Calculated properties

tetragonal gold arsenide (AuAs) (I4/mmm, no. 139) by PET-MAD-S 1.6 (machine-learned potential) → enthalpy of formation 0.13 eV/atom
rhombohedral intermetallic PtAl₄ (R3̄m, no. 166) by PET-OMat-S (machine-learned potential) (remark: without LO-TO splitting) → highest phonon wavenumber at q = 0 (without LO–TO splitting) 371 cm-1
tetragonal gallium telluride (Ga₂Te₃) (I4₁md, no. 109) by GAM → calculated band gap Eg 1.09 eV; vs experiment: Ga2Te3 (defect zincblende, F-43m): band gap 1.35 eV
Mg3Cd2HgSe6 (P3m1) by PBEsol → cell volume per atom 27.3 Å3/atom
orthorhombic Cu₃VS₂Te₂ (Cmm2, no. 35) by HSE06 → calculated lowest direct band-gap energy E_dir 1.608 eV
φ-AgIn2 (I4/mcm), -4.5% biaxial strain in the (110) plane by HISS → density of states within about 0.2 eV of the Fermi energy 0.283 states/eV per atom, mean biaxial stress (tension positive) -5.281 GPa
tetragonal Pb₄ZnTeSe₄ (I4/m, no. 87) by r2SCAN → reciprocal of the direction-averaged inverse hole effective mass 0.378 mₑ
hexagonal sodium zinc phosphide (NaZnP) (P6₃/mmc, no. 194) by PET-OMat-S (machine-learned potential) → enthalpy of formation -0.43 eV/atom
rhombohedral gallium aluminum arsenide (GaAlAs₂) (R3m, no. 160) by PET-OMat-S (machine-learned potential) (remark: without LO-TO splitting) → highest phonon wavenumber at q = 0 (without LO–TO splitting) 360 cm-1
RuRh5 (Cmmm) by MACE-MPA-0 (machine-learned potential) → enthalpy of formation 0.01 eV/atom
AlB2-type NbB₂ (P6/mmm, no. 191), -0.8% biaxial strain parallel to (101̄0) by PET-OMAD-S (machine-learned potential) → cell volume per atom 9.0 Å3/atom
monoclinic K₂HfF₄BrCl (Cm, no. 8) by r2SCAN (remark: doubtful: two programs disagree under PBEsol) → CBM effective mass 3.34 mₑ
tetragonal cadmium mercury zinc sulfide (Cd₂HgZnS₄) (P4̄m2, no. 115) by PET-MAD-S 1.6 (machine-learned potential) → minimum optical phonon frequency ω_min at the Γ point (imaginary modes negative) 23.41 cm-1, directionally averaged lattice thermal conductivity κL at room temperature 1.313 W/(m K), lattice thermal conductivity κ⊥ (normal to c) at room temperature 1.630 W/(m K), c-axis lattice thermal conductivity at room temperature 0.679 W/(m K), directionally averaged lattice thermal conductivity at room temperature without isotope scattering 1.339 W/(m K)
monoclinic YInSb₂S₈ (C2/m, no. 12) by rVV10 → bulk modulus 35 GPa
orthorhombic lanthanum selenide (LaSe₂) (Immm, no. 71), +2.25% biaxial strain parallel to (010) by optB88-vdW → cell volume per atom 30.6 Å3/atom
cubic Y₄AsN₃ (Pm3̄m, no. 221) by r2SCAN → enthalpy of formation -1.52 eV/atom
tetragonal intermetallic NbTi₂Mo₅ (I4/mmm, no. 139), with the lattice vectors of NbW₂Mo₅ by rev-vdW-DF2 → density of states within about 0.2 eV of the Fermi energy 1.024 states/eV per atom
CaHfSb2 (R3m) by MS0 → enthalpy of formation -0.68 eV/atom
MgScS2 (R-3m) by SCAN → calculated band gap Eg 0.00 eV
monoclinic SrHfNbVO₈ (Cm, no. 8) by PBEsol → mean high-frequency relative permittivity 3.748, long-wavelength index of refraction (isotropic average) 1.936
SrMgZn2Ge2 (P-3m1) by PET-OMAD-S (machine-learned potential) → arithmetic mean of the Voigt and Reuss shear moduli 24.48 GPa, VRH-averaged elastic modulus E 63.99 GPa, elastic stiffness constant C11 127.8 GPa, elastic stiffness constant C12 41.31 GPa, elastic stiffness constant C13 32.98 GPa, elastic stiffness constant C33 61.51 GPa
orthorhombic YAgTeSe (Cmm2, no. 35) by PBEsol → CBM effective mass 0.40 mₑ
trigonal MgSc₂GeO₆ (P3̄m1, no. 164) by LDA+SOC → minimum optical phonon frequency ω_min at the Γ point (imaginary modes negative) 52.93 cm-1
monoclinic BaSrLa₂Zn₄Si₄ (C2/m, no. 12) by r2SCAN → cell volume per atom 23.9 Å3/atom
tetragonal copper niobium antimonide (CuNb₂Sb₃) (P4̄m2, no. 115) by PET-MAD-S 1.6 (machine-learned potential) → cell volume per atom 20.0 Å3/atom
cubic intermetallic AlLaAgIn (F4̄3m, no. 216) by LDA → arithmetic mean of the Voigt and Reuss shear moduli 2.76 GPa, VRH-averaged elastic modulus E 8.18 GPa, elastic stiffness constant C11 89.61 GPa, elastic stiffness constant C12 67.36 GPa, elastic stiffness constant C44 0.48 GPa, ν (Hill average) 0.482
HfTaW2Mo4 (P4/mmm) by PET-MAD-S 1.6 (machine-learned potential) → bulk modulus 193 GPa
Y4Sn2N (I4/mmm) by PBEsol → enthalpy of formation -1.09 eV/atom
β-WB (Cmcm), +1% uniaxial strain along [001], other dimensions held by PET-MAD-S 1.6 (machine-learned potential) → minimum optical phonon frequency ω_min at the Γ point (imaginary modes negative) 141.9 cm-1
Ga2AlBSb4 (R3m) by HSE06 → calculated band gap Eg 0.00 eV
rhombohedral intermetallic VNb₄ (R3̄m, no. 166) by PBEsol → minimum optical phonon frequency ω_min at the Γ point (imaginary modes negative) 137.9 cm-1, ρph(300 K) in the ab plane 31.23 uOhm cm, phonon-limited resistivity along the c axis at room temperature 27.61 uOhm cm, electron-phonon coupling strength λ 1.429, electronic MFP λe (T = 300 K) 1.874 nm; vs experiment: V0.2Nb0.8 (alloy, Im-3m): electron–phonon coupling constant 0.688 (by McMillan's formula, McMillan formula with mu*=0.13)
orthorhombic lutetium ruthenium rhodium boride (LuRu₂RhB₂) (Cmmm, no. 65) by PBEsol → density of states within about 0.2 eV of the Fermi energy 0.528 states/eV per atom, arithmetic mean of the Voigt and Reuss shear moduli 120.3 GPa, VRH-averaged elastic modulus E 309.9 GPa, Drude ħω_p (rms average over x, y and z) 4.183 eV, (ρλ)_avg over directions 12.52 10⁻¹⁶ Ω m², ν (Hill average) 0.287